Simulation summary

When Al2SeS [Pmn21] is calculated with PBE, the lattice constant a is 3.748 Å, the lattice constant b is 9.351 Å and the lattice constant c is 5.799 Å. We ran PBEsol on Sc2InN3 [Immm] (biaxial ε∥ = +2.4% in (001) ∥ {110}_cubic) and found that its lattice constant a is 3.297 Å, its lattice constant b is 4.648 Å and its lattice constant c is 9.459 Å. When an In_{Hf} center in HfSe2 [P-3m1] ((0001)-oriented, in-plane biaxial strain of -1.5%, 1 of 9 sites doped) is calculated with PBE+D3(BJ), the lattice constant a is 3.660 Å, the lattice constant c is 6.135 Å, the mean distance from the doped site to its 6 nearest neighbours is 2.746 Å and the change in volume per atom is 0.348 %. When TiZrO4 [I-4m2] is calculated with PBEsol, the lattice constant a is 3.884 Å, the lattice constant c is 10.13 Å, the density is 4.412 g/cm³, the mean distance to the nearest neighbour is 1.978 Å and the mean distance from Ti to its 6 nearest neighbours is 1.972 Å. In the lab, TiZrO4 (orthorhombic, Pbcn) shows a density of 5.15 g/cm³ (theoretical density from unit cell). When a Br_{I} center in LiCu3I4 [P-43m] (1/16 substitution) is calculated with PBEsol, the lattice constant a is 6.000 Å, the mean distance from the doped site to its 4 nearest neighbours is 2.484 Å and the change in volume per atom is -1.286 %. When α-Sn [Fd-3m] is calculated with PBE, the lattice constant a is 6.656 Å, the density is 5.347 g/cm³, the mean distance to the nearest neighbour is 2.882 Å and the shortest distance between two atoms other than H is 2.882 Å. When it is measured, a = 6.489 Å (298 K, semiconducting form) and the density is 5770 kg/m³ (grey, 298 K). When In substituting for Pb in tetragonal PbTiO3 [P4mm] (25% In) is calculated with PBE, the lattice constant a is 3.829 Å, the lattice constant c is 4.768 Å, the mean distance from the doped site to its 4 nearest neighbours is 2.290 Å and the change in volume per atom is -0.433 %. When Pb2Si3C5 [C2] is calculated with PBE, the lattice constant a is 10.46 Å, the lattice constant b is 4.750 Å and the lattice constant c is 7.418 Å. We ran PBE on a 2D slab of TaMoS4 and found that its lattice constant a is 3.279 Å, its lattice constant b is 5.682 Å, its mean distance to the nearest neighbour is 2.437 Å, its height between the outermost atoms is 3.125 Å and its mean distance from Ta to its 6 nearest neighbours is 2.462 Å. We ran PBE on a Sn_{Ga} center in GaAs (1/16 substitution) and found that its lattice constant a is 5.816 Å, its mean distance from the doped site to its 4 nearest neighbours is 2.670 Å and its change in volume per atom is 2.535 %. When Si7C5Ge2 [P1] is calculated with PBE, the lattice constant a is 3.214 Å, the lattice constant b is 5.799 Å and the lattice constant c is 10.17 Å. We ran PBE on Zn substituting for Ag in Ag2Ta2S3Te3 [Amm2] (1 in 6) and found that its lattice constant a is 8.418 Å, its lattice constant b is 3.589 Å, its lattice constant c is 14.84 Å, its mean distance from the doped site to its 2 nearest neighbours is 2.467 Å and its change in volume per atom is -0.530 %. We ran PBE on a Co_{Mn} center in NaMnO2 [P2/c] (1/8 substitution) and found that its lattice constant a is 2.857 Å, its lattice constant b is 6.342 Å, its lattice constant c is 5.646 Å, its mean distance from the doped site to its 4 nearest neighbours is 1.911 Å and its change in volume per atom is -0.848 %. We ran PBEsol on a C_{N} center in w-BN (6.25% C substitution) and found that its lattice constant a is 2.548 Å, its lattice constant c is 4.223 Å, its mean distance from the doped site to its 4 nearest neighbours is 1.579 Å and its change in volume per atom is 0.886 %. When Sc4InN5 [C2/m] is calculated with PBEsol, the lattice constant a is 10.55 Å, the lattice constant b is 3.197 Å and the lattice constant c is 7.801 Å. We ran PBE on In substituting for Ga in zinc-blende GaP [F-43m] (1 in 16) and found that its lattice constant a is 5.533 Å, its mean distance from the doped site to its 4 nearest neighbours is 2.531 Å and its change in volume per atom is 1.571 %. When TaMoSe4 [P-6m2] is calculated with rev-vdW-DF2, the lattice constant a is 3.377 Å and the lattice constant c is 12.93 Å. When 6H-PbI2 is calculated with r²SCAN+rVV10, the lattice constant a is 4.560 Å and the lattice constant c is 21.19 Å. Experimentally, it has a = 4.557 Å (10-layer polytype, X-ray diffraction). When PbSnO2 [P4mm] is calculated with rev-vdW-DF2, the lattice constant a is 3.921 Å, the lattice constant c is 4.939 Å, the density is 7.828 g/cm³, the mean distance to the nearest neighbour is 2.259 Å and the mean spacing of the layers is 4.939 Å. When a Ge_{As} center (next to 4 Al) in GaAl6P5As2 [R3m] (1/6 substitution) is calculated with PBE, the lattice constant a is 3.931 Å, the lattice constant c is 67.94 Å, the mean distance from the doped site to its 4 nearest neighbours is 2.460 Å and the change in volume per atom is 0.220 %. We ran PBE on Zn substituting for Ni in LaNi2P2 [I4/mmm] (1 in 10) and found that its lattice constant a is 3.932 Å, its lattice constant c is 10.51 Å, its mean distance from the doped site to its 4 nearest neighbours is 2.403 Å and its change in volume per atom is 4.719 %. When Zr substituting for Hf (site 2 of 2) in Hf2GeSiO8 [I-4] (1 in 4) is calculated with PBE, the lattice constant a is 4.825 Å, the lattice constant c is 10.59 Å, the mean distance from the doped site to its 8 nearest neighbours is 2.216 Å and the change in volume per atom is 0.503 %. We ran PBEsol on Cu2HfP2 [P-3m1] and found that its lattice constant a is 3.770 Å, its lattice constant c is 6.084 Å, its density is 8.151 g/cm³, its mean distance to the nearest neighbour is 2.357 Å and its shortest distance between two atoms is 2.284 Å. Experiment gives it a = 3.799, c = 6.16 Å (powder). We ran PBE on a 2D slab of PbSe and found that its lattice constant a is 4.071 Å, its mean distance to the nearest neighbour is 2.816 Å, its height between the outermost atoms is 1.550 Å and its mean distance from Se to its 3 nearest neighbours is 2.816 Å.